Computed values

HSE06 run on In3Ga3Al2P8 in Pm, Ge substituting for Ga (site 1 of 3), 1 in 6 finished: calculated largest energy gap near the Fermi level = 0.763 eV, calculated gap between the highest occupied and lowest unoccupied levels = 0.000 eV
r2SCANh run on HfS3 in P21/m finished: calculated largest energy gap near the Fermi level = 2.025 eV, calculated gap between the highest occupied and lowest unoccupied levels = 2.025 eV; vs measured: band gap = 1.95 eV